DFT results

As measured, unstrained SiO2 (P42/mnm) has an optical gap of 8.75 eV (single crystal, 290 K, optical absorption threshold). According to PBEsol, SiO2 [P6222] (+3% biaxial strain in the (11-20) plane) has a computed smallest direct gap of 5.537 eV.

In the lab, ZrPtGe (Pnma) shows a volume of 16.91 Å³/atom (295 K, diffraction). According to PET-MAD-S 1.6 (machine-learned potential), ZrPtGe [F-43m] has an average volume per atom of 20 Å3/atom.

As measured, unstrained CdTe (F-43m) has a band gap of 1.47 eV (direct). According to GW (G₀W₀@PBE), zinc-blende CdTe [F-43m] (+2% biaxial strain in the (111) plane) has a computed band gap of 1.2 eV.

At the SevenNet-0 (machine-learned potential) level, CoPdSi$_2$ [P2$_1$] (ε$_{biax}$ = +1% in the (001) plane) shows a strain energy of 1.329 meV per atom and a direction-averaged in-plane stress σ$_{ip}$ (positive for tension) of 1.687 GPa.

According to PBE+D3(BJ), InGaAsSb [R3m] (ε = +2% along [0001], all other strain components zero) has a near-Fermi-level density of states (DOS, window half-width ≈ 0.2 eV) of 0.120 states/eV per atom.

According to r2SCAN, AlB$_3$N$_4$ [Imm2] has a computed smallest direct gap of 3.325 eV.

When ZrP (P63/mmc) is measured, the density is 5.57 g/cm³ (β, X-ray) and a = 3.677, c = 12.52 Å (β, hexagonal TiP type, X-ray powder diffraction). At the PBEsol level, TiP-type ZrP shows a calculated density of 5.608 g/cm3, a mean nearest-neighbour (NN) spacing of 2.594 Å, a lattice parameter a of 3.659 Å, a unit-cell edge length c of 12.48 Å and an avg. NN distance at the Zr site (6 neighbors) of 2.628 Å.

At the PBEsol level, LaCu$_2$ [P6/mmm] shows a near-Fermi-level density of states (DOS, window half-width ≈ 0.2 eV) of 0.597 states/eV per atom, a Fermi-surface average of v$_F$ of 5.509 10⁵ m/s, a direction-averaged ω$_p$ of 5.269 eV, a ħω_p,ab of 5.678 eV, a Drude plasma frequency for light polarized along c of 4.338 eV and an orientation-averaged ρλ product of 11.00 10⁻¹⁶ Ω m².

At the EAM (force field) level, Fe$_3$Cu$_5$ [P4mm] shows an average volume per atom of 12 Å3/atom.

According to PBEsol+D3(BJ), Bi$_3$Sb [R3m] (ε$_{biax}$ = +1.5% in the (0001) plane) has an average volume per atom of 33 Å3/atom.

At the PBEsol level, zinc-blende SiGe shows an arithmetic mean of the Voigt and Reuss shear moduli of 56.32 GPa, an isotropic Young's modulus in the Voigt–Reuss–Hill (VRH) scheme of 137.4 GPa and a structural energy difference relative to the Cm form of 9.08 meV per atom.

According to PBEsol, TlAlPAs [R3m] has an arithmetic mean of the Voigt and Reuss shear moduli of 31.67 GPa, an isotropic Young's modulus in the Voigt–Reuss–Hill (VRH) scheme of 81.35 GPa, a c$_{11}$ of 112.9 GPa, a c$_{12}$ of 42.46 GPa, a c$_{13}$ of 34.04 GPa and a c$_{33}$ of 118.7 GPa.

At the PBE level, MgFePd [Imma] shows a computed band gap of 0.0 eV.

At the PBE level, MgPdTe$_4$ [P2$_1$/c] shows a near-Fermi-level density of states (DOS, window half-width ≈ 0.4 eV) of 0.458 states/eV per atom.

At the LAK level, In8P7As [Fmm2] shows a computed band gap of 1.5 eV.

According to PBEsol, Al5P3As2 [I-4m2] (-0.75% biaxial strain in the (110) plane) has an average volume per atom of 21 Å3/atom.